* As4Se3 [R-3m, rhombohedral], at a pressure of 3 GPa: MACE-MPA-0+D3(BJ) (machine-learned potential) mean atomic volume 21.1 Å³/atom
* Ru2N [R-3m, rhombohedral], at a pressure of 8 GPa: PBEsol mean atomic volume 10.6 Å³/atom
* rutile-type WO2: r²SCAN+D3(BJ) mean atomic volume 10.9 Å³/atom; vs measured: WO2 (P21/c): volume 11.09 Å³/atom (diffraction)
* Ba3Ta2O8 [R-3m]: r²SCAN+D3(BJ)-ATM mean atomic volume 17.3 Å³/atom